DFT results

Formula; Symmetry; Case; Theory; Result; expt.
orthorhombic silicon(II) sulfide (SiS); No. 36; -; strained cells' levels (r2SCAN, without spin-orbit coupling); holes' deformation potential 1.9 eV; -
monoclinic TiSi₂O₆; No. 15; -; r²SCAN; "Debye mean of the sound speeds 5.27 km/s; highest sound speed in any direction 8.73 km/s; lowest sound speed in any direction 4.31 km/s; acoustic impedance of a polycrystal 25.8 MRayl; least lattice thermal conductivity at 300 K by Cahill's model 1.43 W/(m K)"; -
rhombohedral Cu₃VTe₃Se; No. 160; -; r²SCAN; bulk modulus 36 GPa; -
monoclinic In₃GaN₄ (indium gallium nitride); No. 8; -; HSE; calculated band gap 1.06 eV; -
monoclinic Ca₂Pd₃O₈ (calcium palladium oxide); No. 12; temperature: 300; Boltzmann equation in r2SCAN+rVV10; "mean lattice thermal conductivity at 300 K by the Boltzmann equation in r2SCAN 18.45 W/(m K); lattice thermal conductivity in r2SCAN with dispersion forces at 300 K in the worst direction 11.82 W/(m K); ratio of the best direction's lattice thermal conductivity to the worst's at 300 K by the Boltzmann equation in r2SCAN 1.85; mean width of the phonons, as a share of their frequency, at 300 K by the Boltzmann equation in r2SCAN 0.67 %; share of the lattice thermal conductivity that is tunnelling between modes at 300 K by the Boltzmann equation in r2SCAN 1.14 %"; -
monoclinic SrSn₃Se₄ (strontium tin selenide); No. 6; -; r2SCAN+rVV10; volume 27.7 Å³ per atom; -
orthorhombic germanium(IV) oxide (GeO₂); No. 43; wavelength: 160, thickness: 2000, diameter: 50, bias: 3, gap: HSE06, bands: semilocal; AMSET (on r2SCAN's bands); "mobility of electrons in the photodiode 56.6 cm²/(V s); mobility of holes in the photodiode 1.2 cm²/(V s)"; -
monoclinic Bi₅Fe₂O₁₂ (bismuth iron oxide); No. 12; -; r2SCAN+U; bulk modulus 132 GPa; -
wurtzite-stannite Cu₂MgSiSe₄; -; -; r2SCAN+rVV10; magnetic moment 0.00 μB per atom; -
CaIrO3-type diiron trioxide; -; -; r2SCAN+U; volume 9.6 Å³ per atom; Fe2O3 (R-3c): volume 10.09 Å³/atom (diffraction)
monoclinic Tl₃BiTe (thallium bismuth telluride); No. 11; -; r²SCAN; formation energy -0.20 eV per atom; -
orthorhombic Sc-Al compound Sc₂Al₃; No. 43; (010) face; r²SCAN; surface energy 1.53 J/m²; -
hexagonal Sr-Rh-Sn compound Sr₂Rh₁₂Sn₇; No. 174; wavelength: 633, thickness: 10; GGA-PBEsol; "yellowness b* 6; chroma C* 6; share of sunlight that a flat surface absorbs 39 %; transmittance of daylight through a film 10 nm thick 27 %; width of the hyperbolic range of photon energy 0.00 eV; contrast of the reflectance between polarisations at 633 nm 2 points"; -
wurtzite-stannite Cu₂MgSiS₄; -; -; r²SCAN; bulk modulus 80 GPa; -
tetragonal Li₂HgSiSe₄; No. 121; -; r²SCAN; "shear modulus 16 GPa; Young's modulus 43 GPa"; -
grattarolaite (Fe3O3(PO4)); R3m; -; r²SCAN; magnetic moment 0.00 μB per atom; -